InNbTaC (space group P-6m2), (11-20)-oriented surface, 7.9-Å-thick slab by HISS (remark: doubtful: it includes the strain energy of another functional's geometry) → γ_surf 2.5 J m⁻²
ordered Ta0.5Nb0.5C (space group P-6m2), neutral Nb self-interstitial, 32-atom host supercell by r2SCAN → N(E) within ~0.4 eV of E_F 0.378 states/eV per atom
MoWTaP3 (space group R3), Ti-on-Ta substitution, substitution level 1/4 by LDA (remark: doubtful: it includes the strain energy of another functional's geometry) → energy of substitution -0.8 eV
ScAl4N5 (space group Immm) by HSE06 → directional harmonic mean hole mass ⟨1/m_h*⟩⁻¹ 0.494 m_0
Cd2MgSe3 (space group P-3m1), (10-10)-oriented surface, 10.3-Å-thick slab by HSE06 → calculated band gap 1.1 eV
K2S2O5 (space group P21/m), N substituting for O (site 1 of 3), 1 in 20 by PBEsol → calculated width of the largest electronic gap close to E_F 2.412 eV, calculated electronic gap between occupied and empty levels 0.561 eV
LaCu10In (space group Pmmm), neutral Cu vacancy (site 5 of 5), 24-atom cell, from the pure elements by r2SCAN → formation enthalpy 1.1 eV
Mg2CdN2 (space group I4/mmm), (110) surface, 6.6 Å film by HSE06 → calculated E_g^dir 1.569 eV
Mo3S5Te, neutral Mo-site vacancy (next to 6 S) in a sheet, 27-atom host supercell by MS0 (remark: doubtful) → E_vac − E_F 4.9 eV
AuRhMg2 (space group Fm-3m), (110)-oriented surface, 6.7-Å-thick slab by MS1 → N(E) within ~0.2 eV of E_F 0.438 states/eV per atom
nickel orthosilicate (Ni2SiO4) (space group Fd-3m) by MACE-MPA-0 (machine-learned potential) → Hill-averaged shear modulus G_H 112.2 GPa, Young's modulus (Voigt–Reuss–Hill average) 292.8 GPa, elastic constant C11 396.8 GPa, elastic constant C12 175.9 GPa, elastic constant C44 113.5 GPa, Poisson's ratio (Voigt–Reuss–Hill average) 0.304; vs experiment: shear modulus 106 GPa (spinel, single crystal, 298 K), C11 366 GPa (single crystal, 293 K, Brillouin spectroscopy), C12 155 GPa (spinel, single crystal, 298 K), C44 106 GPa (spinel, single crystal, 298 K); Ni2SiO4 (olivine, Pnma): Poisson's ratio 0.29 (single crystal, 298 K, Hill average of single-crystal constants, Brillouin scattering)
Hf3TaS2Te5Se (space group Pm) by LDA → N(E) within ~0.4 eV of E_F 0.409 states/eV per atom
TaCs2F2Br4 (space group C2/m) by r2SCAN → average volume per atom 33 A^3/atom
Al5Zn2Ba (space group Immm) by vdW-DF2 → N(E) within ~0.2 eV of E_F 0.283 states/eV per atom
Sr2IrGa2 (space group C2/m), (010) surface, 6.5 Å film by PBEsol → E_vac − E_F 3.3 eV
HgZnSeTe (space group P3m1) by Stillinger-Weber (force field) (remark: without LO-TO splitting) → maximum zone-center phonon frequency (no LO-TO splitting) 302 cm⁻¹